Calculated properties

DFT (r2SCAN) gives post-perovskite gallium oxide an atomic volume of 9.3 Å³ per atom. As measured, Ga2O3 (C2/m) has a volume of 10.44 Å³/atom (273 K, diffraction).
WC gives MnCoAl (I4mm) a net spin moment of 0.99 Bohr magnetons per atom.
hybrid DFT (HSE06) gives LuAuO2 (R-3m) a calculated lowest direct bandgap of 3.595 eV.
rev-vdW-DF2 gives CdAs2S4 (R-3m) an atomic volume of 20.5 Å³ per atom.
PET-MAD-S 1.6 (machine-learned potential) predicts that B5N4P (Imm2) (remark: without LO-TO splitting) has a top zone-centre optical mode of 1127 cm⁻¹.
hybrid DFT (HSE06) predicts that SrCaAgMg (P21/m) (remark: doubtful: it includes the strain energy of another functional's geometry) has an energy relative to the Pm ordering of -20.98 meV atom⁻¹.
DFT (r2SCAN) gives Ti8CoIr (P21/m) a unit-cell edge length a of 7.147 Å, a lattice constant b of 3.066 Å, a cell length c of 14.30 Å, a crystallographic density D_x of 6.718 g/cm3, an average nearest-neighbor distance ⟨d_NN⟩ of 2.617 Å and an angle between the a and c axes of the conventional cell of 90.09 degrees.
DFT-PBEsol predicts that MnBAsO (Pmc21) (under 3 GPa pressure) has an atomic volume of 12.6 Å³ per atom.
hybrid DFT (HSE06) gives A15 V3Sn (Pm-3n) (under uniaxial strain of -3.6% in the [111] direction) a density of states N(E) averaged over approximately E_F ± 0.2 eV of 0.828 states/eV per atom, a strain-induced change in total energy of 3.230 meV atom⁻¹ and a tension-positive uniaxial stress of -2.386 GPa.
hybrid DFT (HSE06) predicts that ordered GaAs0.2Sb0.8 (I-4) (+1.5% biaxial strain parallel to (110), zero out-of-plane strain) has a calculated energy gap of 0.49 eV. In experiments on unstrained GaAs0.2Sb0.8 (alloy, F-43m), the band gap is 0.68 eV (polycrystal, 300 K, optical).
DFT-PBEsol predicts that La2AsTe (Cmme) has a calculated energy gap of 0.00 eV.
HSE12 predicts that ordered Hg0.5Zn0.5Se (Cm) has a calculated energy gap of 1.05 eV.
PET-OMat-S (machine-learned potential) predicts that PtAuPb2 (P-3m1) (remark: without LO-TO splitting) has a top zone-centre optical mode of 151 cm⁻¹.
PET-OMAD-S (machine-learned potential) gives Ag2CdSnSSe3 (Aem2) a Hill shear modulus of 12.36 GPa, a Hill-averaged Young's modulus of 34.32 GPa, a maximum phonon frequency at Γ (simulation cell) of 320.9 cm⁻¹, an energy relative to the Cm ordering of 32.56 meV atom⁻¹, a Poisson's ratio ν_H in the Hill approximation of 0.388 and a v_L (polycrystal) of 3.464 km/s.
B3PW91 gives C6Cl6 (hexachlorobenzene) (P21/c) a calculated lowest direct bandgap of 5.032 eV.
DFT (r2SCAN) gives Ti4VGe3 (I4/mcm) (under uniaxial strain of -2.4% in the [110] direction) a density of states N(E) averaged over approximately E_F ± 0.4 eV of 0.767 states/eV per atom, a strain-induced change in total energy of 8.774 meV atom⁻¹ and a tension-positive uniaxial stress of -7.519 GPa.